GGA-PBEsol gives hcp copper a density of 9.291 g/cm³, a mean distance to the nearest neighbour of 2.514 Å, a lattice constant a of 2.514 Å, a lattice constant c of 4.151 Å and a mean distance from the Cu site to its 12 nearest neighbours of 2.523 Å. Experimentally, Cu (Fm-3m) has a density of 8933 kg/m³.
GGA-PBE gives ordered Sn0.5Ge0.5 (space group P63mc) a density of 5.304 g/cm³, a mean distance to the nearest neighbour of 2.686 Å, a lattice constant a of 4.381 Å, a lattice constant c of 7.208 Å and a mean distance from the Sn site to its 4 nearest neighbours of 2.690 Å.
GGA-PBEsol predicts that TaCoW2 (space group F-43m) (+1% biaxial strain in the (001) plane) (remark: not the ground state) has a density of 16.73 g/cm³, a mean distance to the nearest neighbour of 2.696 Å, a shortest distance from W to its first shell of neighbours of 2.696 Å, a longest distance from W to its first shell of neighbours of 2.696 Å and a strain normal to the (001) plane of -1.127 %.
GGA-PBEsol gives CuPt-ordered InP0.5As0.5 a density of 5.232 g/cm³ and a mean distance to the nearest neighbour of 2.565 Å.
GGA-PBEsol predicts that Hf3CN2 (space group P-3m1) has a density of 13.69 g/cm³, a mean distance to the nearest neighbour of 2.258 Å, a lattice constant a of 3.208 Å, a lattice constant c of 15.66 Å and a mean distance from the Hf site to its 6 nearest neighbours of 2.266 Å.
GGA-PBE predicts that YScTa2O8 (space group C2) has a density of 7.231 g/cm³, a mean distance to the nearest neighbour of 1.968 Å, a lattice constant a of 6.901 Å, a lattice constant b of 10.90 Å, a lattice constant c of 5.031 Å and a β of the conventional cell of 130.8 °.
GGA-PBE predicts that caesium germanium iodide (space group P4/mbm) has a density of 4.502 g/cm³, a mean distance to the nearest neighbour of 3.221 Å, a lattice constant a of 8.452 Å, a lattice constant c of 6.054 Å and a mean distance from the Ge site to its 6 nearest neighbours of 3.008 Å.
GGA-PBEsol gives InNbC2 (space group P63mc) (remark: doubtful) a density of 6.419 g/cm³ and a mean distance from the In site to its 4 nearest neighbours of 2.211 Å.
GGA-PBEsol gives Ca3Zr3Sn2C2 (space group P-4m2) a density of 5.303 g/cm³, a mean distance to the nearest neighbour of 2.498 Å, a lattice constant a of 4.681 Å, a lattice constant c of 9.366 Å and a mean distance from the Ca site to its 2 nearest neighbours of 2.389 Å.
GGA-PBEsol predicts that MoMg (space group Pm-3m) has a density of 6.047 g/cm³, a mean distance to the nearest neighbour of 2.778 Å, a lattice constant a of 3.208 Å and a mean distance from the Mo site to its 8 nearest neighbours of 2.778 Å.
GGA-PBE gives MgGeV2O8 (space group Amm2) a density of 3.805 g/cm³, a mean distance to the nearest neighbour of 1.783 Å, a lattice constant a of 5.974 Å, a lattice constant b of 5.509 Å, a lattice constant c of 8.667 Å and a mean distance from the Ge site to its 4 nearest neighbours of 1.808 Å.
GGA-PBE gives ordered Si0.5Ge0.5 (space group P63/mmc) a density of 4.548 g/cm³, a mean distance to the nearest neighbour of 2.642 Å, a lattice constant a of 3.814 Å, a lattice constant c of 5.839 Å and a shortest distance from Si to another atom of 2.642 Å.
GGA-PBEsol gives dibarium silicide (space group Pnma) a density of 4.540 g/cm³, a mean distance to the nearest neighbour of 3.289 Å, a lattice constant a of 8.345 Å, a lattice constant b of 5.300 Å, a lattice constant c of 10.02 Å and a mean distance from the Ba site to its first shell of neighbours of 3.392 Å. In experiments on Ba2Si (Pnma), a = 8.43, b = 5.4, c = 9.88 Å (diffraction, on the paper's own axes).
GGA-PBEsol predicts that CaTi2S4 (space group C2/m) has a density of 3.215 g/cm³, a mean distance to the nearest neighbour of 2.479 Å, a lattice constant a of 14.49 Å, a lattice constant b of 3.478 Å, a lattice constant c of 5.842 Å and a β of the conventional cell of 112.1 °.
PBE+D3(BJ) predicts that Sn3SSe5 (space group P3m1) has a density of 5.765 g/cm³, a mean distance to the nearest neighbour of 2.702 Å, a lattice constant a of 3.812 Å, a lattice constant c of 17.93 Å and a mean distance from the Sn site to its 6 nearest neighbours of 2.707 Å.
GGA-PBEsol predicts that HfGeN2 (space group P4/mmm) has a density of 10.12 g/cm³, a mean distance to the nearest neighbour of 2.227 Å, a lattice constant a of 3.155 Å, a lattice constant c of 13.81 Å and a mean distance from the Ge site to its 6 nearest neighbours of 2.273 Å.
r²SCAN gives SrC2N2Se2 (space group C2/c) a density of 3.381 g/cm³, a mean distance to the nearest neighbour of 1.567 Å, a lattice constant a of 10.45 Å, a lattice constant b of 6.790 Å, a lattice constant c of 8.240 Å and a β of the conventional cell of 90.13 °.
GGA-PBE gives fluorite-type chromium(II) hydride (remark: not the ground state) a density of 5.176 g/cm³, a mean distance to the nearest neighbour of 1.779 Å, a lattice constant a of 4.108 Å and a mean distance from the Cr site to its 8 nearest neighbours of 1.779 Å.
GGA-PBEsol predicts that CuCl (space group Fm-3m) has a density of 5.246 g/cm³, a mean distance to the nearest neighbour of 2.502 Å, a lattice constant a of 5.005 Å and a shortest distance from Cu to another atom of 2.502 Å. When CuCl (cubic, F-43m) is measured, the density is 4.14 g/cm³ (298 K).
GGA-PBE gives rock-salt AgF (space group Fm-3m) (+2.25% biaxial strain in the (001) plane) a density of 6.576 g/cm³, a mean distance to the nearest neighbour of 2.432 Å, a shortest distance from Ag to its first shell of neighbours of 2.432 Å, a longest distance from Ag to its first shell of neighbours of 2.566 Å and a strain normal to the (001) plane of -3.073 %. In experiments on unstrained AgF (Fm-3m), the density is 7.076 g/cm³ (293 K).
GGA-PBE predicts that AlBP2 (space group P-4m2) has a density of 2.586 g/cm³, a mean distance to the nearest neighbour of 2.126 Å, a lattice constant a of 3.497 Å, a lattice constant c of 5.238 Å and a mean distance from the Al site to its 4 nearest neighbours of 2.324 Å.
GGA-PBE predicts that IrCu5 (space group R-3m) has a density of 10.38 g/cm³, a mean distance to the nearest neighbour of 2.437 Å, a lattice constant a of 4.370 Å, a lattice constant c of 14.80 Å and a mean distance from the Ir site to its 8 nearest neighbours of 2.531 Å.
PBE+D3(BJ) gives InSbS3 (space group R3m) a density of 4.835 g/cm³, a mean distance to the nearest neighbour of 2.635 Å, a lattice constant a of 3.856 Å, a lattice constant c of 26.62 Å and a mean distance from the S site to its first shell of neighbours of 2.715 Å.
GGA-PBE gives BSb (space group F-43m) a density of 6.000 g/cm³, a mean distance to the nearest neighbour of 2.284 Å, a lattice constant a of 5.275 Å and a mean distance from the B site to its 4 nearest neighbours of 2.284 Å.